DFT results

ordered HgAl1.5Ga0.5Se2 [Cm]
functional: PBEsol
relative permittivity ε_r (electronic contribution, averaged over directions): 7.678
static refractive index n(0) averaged over directions: 2.771

TiSiO4 [I4_1/a], constrained to the ZrSiO4 lattice
functional: r2SCAN
average nearest-neighbor distance: 1.746 Å
mean Ti-site bond distance (CN = 8): 2.189 Å

PbB2SnO6 [R-3], uniaxial [0001] strain of +1%
functional: LAK
calculated VBM–CBM gap: 4.31 eV

SrCaTi2O6 [Imm2]
functional: HSE06
remark: without LO-TO splitting
maximum zone-center phonon frequency (no LO-TO splitting): 850 cm-1

CoAgSn4 [P4/mmm]
functional: MACE-MPA-0 (machine-learned potential)
remark: without LO-TO splitting
maximum zone-center phonon frequency (no LO-TO splitting): 163 cm-1

CuNbO3 [C2/m], (001) in-plane biaxial strain of +1%
functional: PBEsol
remark: without LO-TO splitting
maximum zone-center phonon frequency (no LO-TO splitting): 882 cm-1

rock-salt CaO [Fm-3m], +1.6% uniaxial strain along [110], other dimensions held
functional: r2SCAN
lowest optical phonon frequency at Γ (imaginary shown as negative): 264.6 cm-1
relative permittivity ε_r (electronic contribution, averaged over directions): 3.516
static refractive index n(0) averaged over directions: 1.875
measured: unstrained CaO (Fm-3m): refractive index 1.837 (at 600 nm); unstrained CaO (rocksalt, Fm-3m): electronic permittivity 3.33

TaP [I4_1md]
functional: r2SCAN
V/N: 15.7 Å³/atom

In2C3N6 [R32]
functional: PET-MAD-S 1.6 (machine-learned potential)
ΔE_f: -0.02 eV atom⁻¹

Zr3O2S [P6_3/mmc]
functional: OFR2
remark: doubtful: it includes the strain energy of another functional's geometry
ΔE_f: -2.15 eV atom⁻¹

RuRh4Co5 [P4/mmm]
functional: HSEsol
net magnetic moment μ: 1.76 Bohr magnetons per atom

ordered Ga0.2Al0.8P0.4As0.6 [I-4m2]
functional: PBEsol
ΔE_f: -0.45 eV atom⁻¹

ordered TaGe0.5Si1.5 [Cm]
functional: r²SCAN+SOC
calculated VBM–CBM gap: 0.00 eV
measured: TaGe0.5Si1.5 (alloy): band gap 0 eV (metallic, no gap)

BeHg2Zn2Se5 [I-4m2]
functional: PBEsol
remark: without LO-TO splitting
maximum zone-center phonon frequency (no LO-TO splitting): 469 cm-1

moganite (SiO2) [C2/c], +1.5% biaxial strain in the (010) plane, other dimensions held
functional: r²SCAN+D3(BJ)-ATM
remark: without LO-TO splitting
maximum zone-center phonon frequency (no LO-TO splitting): 1203 cm-1
measured: unstrained SiO2 (rutile (stishovite), P42/mnm): highest zone-centre phonon 967 cm⁻¹ (Raman scattering)

Sc3IrGaAl2Ge2 [Amm2]
functional: PBEsol
ΔE_f: -0.89 eV atom⁻¹

HfNbCN [P-6m2]
functional: r2SCAN
unit-cell parameter a: 3.122 Å
cell parameter along the c axis: 10.87 Å
mass per unit volume: 10.77 g/cm³
average nearest-neighbor distance: 2.229 Å

Hg3Cd3S5Se [P3m1]
functional: HSE06
calculated min. direct gap: 0.646 eV

K2LuTlI6 [R3]
functional: r²SCAN+D3(BJ)-ATM
remark: doubtful: it includes the strain energy of another functional's geometry
ΔE_f: -1.65 eV atom⁻¹

TaV2Mo5 [I4/mmm], constrained to the TaNb2Mo5 lattice
functional: HISS
density of states N(E) averaged over approximately E_F ± 0.2 eV: 0.490 states/eV per atom

Ag4TiTe4 [I-42m]
functional: HISS+SOC
electron effective mass m*: 0.84 m0

ordered Mg1.5Zn1.5Y2Mn [I4/mmm]
functional: PBEsol
density of states N(E) averaged over approximately E_F ± 0.4 eV: 0.876 states/eV per atom
spin polarization around the Fermi energy: -17.89 %
frequency of the highest optical mode at Γ in the computed cell: 280.4 cm-1
highest spin magnetic moment among all atomic sites: 3.682 μ_B

CaEuPdPtGe6 [Amm2]
functional: HSE06
V/N: 20.1 Å³/atom

Ba2CuZnGe2 [P-6m2]
functional: HSE06
density of states N(E) averaged over approximately E_F ± 0.2 eV: 0.303 states/eV per atom

CoBiS [Pmn2_1]
functional: rev-vdW-DF2
density of states N(E) averaged over approximately E_F ± 0.2 eV: 0.465 states/eV per atom

NbB [Pnma]
functional: BEEF-vdW
V/N: 11.5 Å³/atom
measured: NbB (Cmcm): volume 11.39 Å³/atom (diffraction)

Sr4SbTe2Cl [I4/mmm], (100) in-plane biaxial strain of +2.4%
functional: SevenNet-0+D3(BJ) (machine-learned potential)
E(ε) − E(0): 8.839 meV/atom
direction-averaged in-plane stress σ_ip (positive for tension): 1.634 GPa

MgHfF6 [C2/m]
functional: r2SCAN
remark: doubtful: the cell's symmetry or starting geometry may have kept it from a lower structure
V/N: 15.7 Å³/atom

KNaRbIrH6 [F-43m]
functional: r²SCAN+SOC
V/N: 14.5 Å³/atom

NaAgO2 [C2/c]
functional: evGW0@r²SCAN
calculated min. direct gap: 4.037 eV

ordered AuBr0.5I0.5 [P-42_1m], uniaxial [110] strain of +0.5%
functional: PET-MAD-S 1.6+D3(BJ) (machine-learned potential)
V/N: 29.5 Å³/atom

Ta2HfW5 [P-4m2]
functional: HSE06
lowest optical phonon frequency at Γ (imaginary shown as negative): 114.7 cm-1